First-principles data

When trigonal Mn2Co3Ge [P-3m1, no. 164] (at 6 GPa) is calculated with HSE06 hybrid DFT (remark: doubtful: the cell isn't fully relaxed), the volume is 12.0 Å^3/atom.

We ran r2SCAN meta-GGA on chi-WCo3 (+1.6% biaxial strain in the (10-10) plane, other dimensions held) (remark: doubtful) and found that its energy relative to the unstrained structure is 10.32 meV/atom and its mean biaxial stress (tension positive) is 9.315 GPa.

We ran LDA (VWN) on tetragonal Mg4GaSn5 [P4/mmm, no. 123] and found that its density of states N(E) averaged over approximately EF ± 0.2 eV is 0.422 states/eV per atom.

We ran PBE0 on NaMnO2 [P-1] and found that its max. atomic spin moment ms is 3.720 μB. Experiment gives NaMnO2 (P-1) an ordered moment of 2.92 μB (for Mn, neutron powder diffraction).

We ran HSE06 hybrid DFT on rhombohedral Sn2GeS6 [R-3, no. 148] and found that its calculated lowest direct bandgap is 2.202 eV.

We ran r2SCAN meta-GGA on hexagonal Na3Sr3Sb2Bi [P-62m, no. 189] and found that its average electron effective mass is 0.15 m0.

When monoclinic MgIn2SeSTe2 [Pc, no. 7] is calculated with PBE0+SOC, the calculated band gap is 2.30 eV.

We ran B3LYP on rhombohedral Li4CuCl5 [R3m, no. 160] and found that its calculated lowest direct bandgap is 4.003 eV.

When tetragonal Co5Pt2PdNi2 [P4/mmm, no. 123] is calculated with MACE-MPA-0 (machine-learned potential), the GH is 102.1 GPa, the E_VRH is 263.5 GPa, the C11 is 374.6 GPa, the C12 is 83.09 GPa, the C13 is 169.1 GPa and the C33 is 293.8 GPa.

We ran r2SCAN meta-GGA on monoclinic Au2Ni2TeO6 [C2/m, no. 12] (remark: not the ground state) and found that its net spin moment is 0.36 μ_B/atom.

We ran r2SCAN meta-GGA on Sc2VAlO6 [R3] and found that its ΔHf is -3.38 eV per atom.

When cubic UAuCu4 [F-43m, no. 216] (+2.4% uniaxial strain along [001]) is calculated with HSE06 hybrid DFT (remark: not the ground state), the density of states N(E) averaged over approximately EF ± 0.2 eV is 0.509 states/eV per atom, the spin polarization around the Fermi energy is 9.74 % and the max. atomic spin moment ms is 1.928 μB.

We ran LC-ωPBE on rhombohedral Al4C3 [R-3m, no. 166] (+2.4% shear strain between [1-100] and [11-20]) and found that its calculated lowest direct bandgap is 7.972 eV.

When TiWAl6 [C2/m] is calculated with PET-OMat-S (machine-learned potential), the GH is 89.49 GPa, the E_VRH is 216.2 GPa, the Poisson's ratio (Voigt–Reuss–Hill average) is 0.208, the polycrystalline longitudinal sound velocity is 6.766 km s⁻¹, the aggregate shear-wave velocity VS is 4.108 km s⁻¹ and the Debye temperature ΘD from the average sound velocity is 543.1 K.

We ran HSE12 on hexagonal ZrMoS2Te2 [P-6m2, no. 187] and found that its calculated band gap is 0.00 eV.

When SnPd2Cu [P4/mmm] is calculated with PET-MAD-S 1.6 (machine-learned potential), the C44 is 56.90 GPa, the Poisson's ratio (Voigt–Reuss–Hill average) is 0.342, the polycrystalline longitudinal sound velocity is 4.130 km s⁻¹, the aggregate shear-wave velocity VS is 2.022 km s⁻¹ and the Debye temperature ΘD from the average sound velocity is 271.6 K.